We ran DFT (PBEsol) on L21 SnNi2Mn and found that its DOS near EF (about ±0.2 eV) is 0.652 states/eV per atom, its ⟨vF⟩ is 4.387 10⁵ m/s, its spin polarization P close to the Fermi level is -27.69 % and its highest spin moment of any atom is 3.464 μ_B.
When anti-Ruddlesden–Popper Ba4As2O (space group I4/mmm) (+0.8% biaxial strain in the (100) plane) is calculated with PBEsol+D3, the me* is 0.19 mₑ.
We ran DFT (PBEsol) on hexagonal MoP (+1.6% axial strain in the [0001] direction) and found that its DOS near EF (about ±0.2 eV) is 0.374 states/eV per atom, its ⟨vF⟩ is 6.441 10⁵ m/s, its total energy per atom referenced to zero strain is 4.520 meV per atom and its uniaxial stress (tension positive) is 6.436 GPa.
When Ga3Al3As5Sb (space group P3m1) (+2% biaxial strain in the (0001) plane) is calculated with DFT (PBEsol), the atomic volume is 24 Å³ per atom.
We ran PBE+U on monoclinic Ga2Co2SiO8 (space group C2/m) and found that its cell parameter a is 11.94 angstrom, its lattice constant b is 2.936 angstrom, its c-axis length is 9.286 angstrom and its ∠(a, c) of the conventional cell is 126.1 °.
We ran PBEsol+SOC on trigonal HfSSe (space group P3m1) ((0001)-plane biaxial strain: +0.5%) and found that its calculated lowest direct bandgap is 1.277 eV.
We ran r2SCAN meta-GGA on trigonal AlIn2Sb3 (space group P3m1) and found that its E_form is -0.2 eV atom⁻¹.
We ran HSE06 hybrid DFT on monoclinic Ag2GeS3 (space group Cc) and found that its calculated bandgap is 1.4 eV. Experiment gives Ag2GeS3 (Cmc21) a band gap of 1.98 eV (optical absorption edge).
When hexagonal WS2 is calculated with GFN1-xTB (tight binding), the compression modulus is 63 GPa. Experimentally, it has a bulk modulus of 61 GPa.
We ran DFT (PBEsol) on ScCu2InO4 (space group P2/m) (-4.5% uniaxial strain along [100]) and found that its distance from O to its farthest first-shell neighbor is 1.828 angstrom and its average lateral strain is 1.194 %.
We ran LDA+U on a 2D sheet of SnCl2 (lattice parameters set to PbCl2 values) and found that its calculated bandgap is 2.1 eV.
When trigonal ReTaS2Te2 (space group P3m1) ((0001)-plane biaxial strain: +0.75%) is calculated with r²SCAN+rVV10, the DOS near EF (about ±0.2 eV) is 0.799 states/eV per atom.
When cubic SnCoFeMn (space group F-43m) (-2.25% axial strain in the [110] direction) is calculated with DFT (PBEsol), the theoretical density is 9.489 g/cc, the average nearest-neighbour interatomic distance is 2.521 angstrom, the shortest center-to-vertex distance in the Mn coordination polyhedron is 2.516 angstrom, the distance from Mn to its farthest first-shell neighbor is 2.566 angstrom and the average lateral strain is 0.777 %.
When AgGaSTe (space group R3m) is calculated with DFT (PBEsol), the atomic volume is 20 Å³ per atom.
We ran DFT (PBEsol) on cubic Co4VTa (space group F-43m) (-3.6% axial strain in the [001] direction) and found that its calculated bandgap is 0.0 eV.
When In2SeS (space group Cm) is calculated with PET-MAD-S 1.6+D3(BJ) (machine-learned potential), the atomic volume is 28 Å³ per atom.